Calculated properties

TaIrAl [No. 107] by WC => V/N 15.1 Å³ per atom
Zn₄S₂SeTe [No. 38] by SevenNet-0+D3(BJ) (machine-learned potential) => V/N 22.4 Å³ per atom
Cs₂SF₄Cl₂ [No. 87] by AM05 => V/N 28.7 Å³ per atom
Nb₆Cr [No. 12], +0.5% uniaxial strain along [100] by r²SCAN => V/N 17.1 Å³ per atom
Ga₃B₄P₇ [No. 119], at 6 GPa by GGA-PBEsol => V/N 14.2 Å³ per atom
ordered Ag₅Si₀.₅Ge₀.₅ [No. 44] by r²SCAN => V/N 17.1 Å³ per atom
CaCl₂ [No. 166] by rev-vdW-DF2 => V/N 27.3 Å³ per atom [lab value: CaCl2 (Pnnm): volume 28.09 Å³/atom (diffraction)]
Ta₂AlSn₃ [No. 42] by HSE => V/N 22.0 Å³ per atom